Calculations on MgPd5 (P-62m) with HSE06 hybrid DFT yield a density of states N(E) averaged over approximately E_F ± 0.2 eV of 0.757 states/eV per atom.

Calculations on MgBe3Se3Te (Pmm2) with TPSSh yield a calculated E_g (direct) of 2.791 eV.

Calculations on tetragonal Mg6AuGa (I4/mmm, #139) with r2SCAN meta-GGA yield an E_f of -0.18 eV/atom.

With r2SCAN meta-GGA, we obtain for Y2GeO5 (Cmc21) (remark: without LO-TO splitting) a highest optical phonon frequency at Γ of 840 cm⁻¹.

With HSEsol, we obtain for orthorhombic Pb3Ge5 (Pmm2, #25) a calculated VBM–CBM gap of 0.00 eV.

Calculations on AlBAs2 (P-4m2) (+1.6% uniaxial strain along [001]) with HSE06 hybrid DFT yield a calculated VBM–CBM gap of 1.27 eV.

With N12, we obtain for monoclinic Cu2ZnGeS3Te (Cm, #8) (remark: without LO-TO splitting) a highest optical phonon frequency at Γ of 353 cm⁻¹.

Calculations on cubic ordered Ga0.75Al0.25Sb (P-43m, #215) with PBEsol+SOC yield an atomic volume of 28.8 Å3/atom.

With r2SCAN meta-GGA, we obtain for tetragonal Ga2AlN3 (I-4m2, #119) (at 10 GPa) a calculated VBM–CBM gap of 3.23 eV. As measured, Ga2AlN3 (alloy, P63mc) has a band gap of 4.09 eV (film, photoluminescence peak).

With r2SCAN meta-GGA, we obtain for monoclinic ordered Ga0.75Al0.25Sb0.75As0.25 (Pm, #6) a mean interatomic distance between arsenic and its 4 nearest neighbouring atoms of 2.515 angstrom and a mean interatomic distance between antimony and its 4 nearest neighbouring atoms of 2.647 angstrom.

Calculations on LaYCo (Immm) with HSE12 yield an atomic volume of 26.2 Å3/atom.

With HSEsol, we obtain for rhombohedral InB4P5 (R3m, #160) a calculated VBM–CBM gap of 0.00 eV.